Computed values

| Compound | Symmetry | System | experiment | Method | Remark | Volume [A^3/atom] |
|---|---|---|---|---|---|---|
| MgZnO2 | P3m1, no. 156 | -0.8% strain applied along the [0001] axis | - | MACE-MPA-0 (machine-learned potential) | - | 12.2 |
| SnGeSi4N8 | Pm | - | - | PET-OMAD-S (machine-learned potential) | - | 11.7 |
| CuHgSBr | Pmma, no. 51 | (100) in-plane biaxial strain of +3% | unstrained CuHgSBr (Pmma): volume = 23.77 Å³/atom (diffraction) | DFT (LDA) | doubtful: it relaxed to a cell whose proportions differ from the given one's by over 8% | 22.5 |
| CrFeCu4Ge2 | R-3m, no. 166 | - | - | PET-OMat-S (machine-learned potential) | - | 13.3 |
| cubic perovskite strontium titanium oxide | - | +1% strain applied along the [110] axis | unstrained SrTiO3 (Pm-3m): volume = 11.85 Å³/atom (diffraction) | DFT (LDA) | - | 11.5 |
| Sc3InGa2N6 | P3m1, no. 156 | (0001) in-plane biaxial strain of -2.4% | - | DFT-r2SCAN | - | 10.5 |
| SnSi3Ge4 | Cc, no. 9 | - | - | MACE-MPA-0 (machine-learned potential) | - | 23.4 |
| ZrTiSiGe | Pmmm, no. 47 | - | - | PET-MAD-S 1.6 (machine-learned potential) | - | 17.0 |
| CDP (CsH2PO4) | P21/m, no. 11 | -1.5% strain applied along the [001] axis | unstrained CsH2PO4 (P21/m): volume = 14.67 Å³/atom (diffraction) | AM05 | - | 14.5 |
| WN2 | P-6m2 | -1% uniaxial strain along [1-100] | unstrained WN2 (R-3m): volume = 13.18 Å³/atom (diffraction) | SevenNet-0 (machine-learned potential) | - | 9.7 |
| Hf5Zr2N7 | C2/m, no. 12 | pressurized to 3 GPa | - | PET-OMAD-S (machine-learned potential) | - | 11.4 |
| TaVN2 | P-6m2 | -2% biaxial strain in the (0001) plane | - | DFT-r2SCAN | - | 9.4 |
| NaBiTi2O6 | R3 | +0.8% uniaxial strain along [0001] | - | DFT-PBEsol | - | 11.7 |
| Ni | Fm-3m | +0.75% biaxial strain in the (001) plane | unstrained Ni (Fm-3m): volume = 10.94 Å³/atom (diffraction) | MEAM (force field) | - | 11.0 |
| Hg3ZnS3Se | Pm, no. 6 | - | - | Stillinger-Weber (force field) | - | 24.5 |
| 4H-Ag | P63/mmc | - | volume = 18.04 Å³/atom (diffraction) | PET-OMAD-S (machine-learned potential) | - | 16.6 |